orthorhombic SiGe (Pnma, no. 62), ε_[010] = +3%, uniaxial; GFN1-xTB (tight binding); atomic volume: 23.4 Å³ per atom
GaN (P63/mmc); PBE; atomic volume: 10.0 Å³ per atom [measured: GaN (P63mc): volume 11.52 Å³/atom (diffraction)]
rutile-type zirconia; MACE-MPA-0 (machine-learned potential); atomic volume: 13.3 Å³ per atom [measured: ZrO2 (P21/c): volume 11.74 Å³/atom (diffraction)]
monoclinic TaWS2Se2 (Pm, no. 6); PBE+D3(BJ); atomic volume: 19.4 Å³ per atom
hexagonal In2GaAlS6 (P-6m2, no. 187), pressurized to 1 GPa; MACE-MPA-0+D3(BJ) (machine-learned potential); atomic volume: 20.4 Å³ per atom
hexagonal HfN (hafnium nitride) (P63/mmc, no. 194), ε_[0001] = -0.8%, uniaxial; r²SCAN; atomic volume: 11.4 Å³ per atom [measured: unstrained HfN (Fm-3m): volume 11.53 Å³/atom (diffraction)]
TiSi (Cmmm), -2.4% biaxial strain in the (100) plane; PBE; atomic volume: 14.4 Å³ per atom
rhombohedral Sn4S7Se (R3m, no. 160), biaxially strained by -2.4% in the (10-10) plane; LDA; atomic volume: 22.1 Å³ per atom
siderite (iron carbonate), biaxially strained by +1.6% in the (0001) plane; PBEsol; atomic volume: 9.5 Å³ per atom [measured: unstrained FeCO3 (R-3c): volume 9.76 Å³/atom (diffraction)]
monoclinic YSc2AlN4 (Cm, no. 8), biaxially strained by -0.75% in the (100) plane; r²SCAN; atomic volume: 11.5 Å³ per atom
rock-salt TaC (Fm-3m); PBE; atomic volume: 11.2 Å³ per atom [measured: volume 11.04 Å³/atom (diffraction)]
monoclinic Ba5Ni4NO13 (Pm, no. 6); PBE+U; atomic volume: 14.7 Å³ per atom
tetragonal Mg2SSe (P-4m2, no. 115); r2SCAN+D3(BJ); atomic volume: 24.0 Å³ per atom
tetragonal Fe2CoNi (P4/mmm, no. 123); PBEsol; atomic volume: 11.0 Å³ per atom
tetragonal Nb2S5 (I4/mmm, no. 139); PBEsol; atomic volume: 33.6 Å³ per atom
rhombohedral MgAl (R-3m, no. 166); optB88-vdW; atomic volume: 19.9 Å³ per atom
Ga4PAs3 (Cm); GFN1-xTB (tight binding); atomic volume: 23.6 Å³ per atom
ScInN2 (P4/mmm), +2% uniaxial strain along [001]; PBEsol; atomic volume: 12.0 Å³ per atom
rhombohedral LiCuCl2 (R-3m, no. 166), pressurized to 12 GPa; r²SCAN; atomic volume: 14.0 Å³ per atom
trigonal GeSi3O8 (P312, no. 149); PET-OMAD-S+D3(BJ) (machine-learned potential); atomic volume: 15.8 Å³ per atom
orthorhombic TiAl2 (Cmmm, no. 65), ε_[010] = -1%, uniaxial; LDA; atomic volume: 15.1 Å³ per atom [measured: unstrained TiAl2 (Cmmm): volume 16.09 Å³/atom (diffraction)]
trigonal AgCuSnBi (P3m1, no. 156); PBE; atomic volume: 23.1 Å³ per atom
monoclinic Ta3NbO10 (Cm, no. 8); MACE-MPA-0 (machine-learned potential); atomic volume: 14.3 Å³ per atom
tetragonal BaZrO3 (barium zirconate) (P4mm, no. 99), pressurized to 8 GPa; AM05; atomic volume: 14.1 Å³ per atom [measured: BaZrO3 (Pm-3m) at ambient pressure: volume 14.73 Å³/atom (diffraction)]
hexagonal Na2Pd3Ni3Ge4 (P6/mmm, no. 191), ε_[0001] = -0.5%, uniaxial; PBE; atomic volume: 16.8 Å³ per atom
orthorhombic InGa2N3 (Imm2, no. 44); PBEsol; atomic volume: 12.6 Å³ per atom
InGa4AlN6 (Cm); GFN1-xTB (tight binding); atomic volume: 13.5 Å³ per atom
trigonal NbSiC2 (P3m1, no. 156), biaxially strained by -2.4% in the (0001) plane; PBE; atomic volume: 11.9 Å³ per atom
MnFeNi6 (P4/mmm), at 10 GPa; MEAM (force field); atomic volume: 10.7 Å³ per atom
Ta3Se4 (C2/m); PBE; atomic volume: 19.9 Å³ per atom
tetragonal Be2SeS (P-4m2, no. 115); SevenNet-0 (machine-learned potential); atomic volume: 15.8 Å³ per atom
orthorhombic RuCo2NiSi8 (Cmmm, no. 65), pressurized to 7.5 GPa; CHGNet 0.3.0 (machine-learned potential) (remark: doubtful: it relaxed to a cell whose proportions differ from the given one's by over 8%); atomic volume: 13.0 Å³ per atom